Mg₂NF (space group #141); r2SCAN+rVV10; atomic volume 10.8 Å^3/atom [experiment: volume = 11.00 Å³/atom (diffraction)]
CuCd₂GaTe₄ (space group #121); HSE06 with independent particles, at long wavelengths; HSE06 independent-particle birefringence in the long-wavelength limit 0.004; independent-particle refractive index n(λ → ∞) from the HSE06 band structure 2.79
CsSmSiS₄ (space group #19); r2SCAN+rVV10 (remark: 4f levels left out); calculated bandgap 3.16 eV
Bi₂CuO₄ (copper bismuth oxide) (space group #130), (001) surface plane; r2SCAN+rVV10; surface energy σ 0.65 J m⁻²
Sb₂Se (space group #164); HSE06+D3; calculated bandgap 0.00 eV
Sc₃PtAl₃Ge₂ (space group #189); the bands' velocities (r2SCAN, with PBEsol's spin-orbit correction); r2SCAN plasma energy including any spin-orbit correction 3.11 eV
GdFeB4 (space group Pbam); r²SCAN; largest atomic magnetic moment 6.96 μB; J_s 1.09 T; absolute spin polarisation at the Fermi level 21 %; E(lowest non-FM order) − E(FM) -28 meV per magnetic atom
Y₄HfN₄ (space group #87); r²SCAN; formation energy per atom -1.68 eV per atom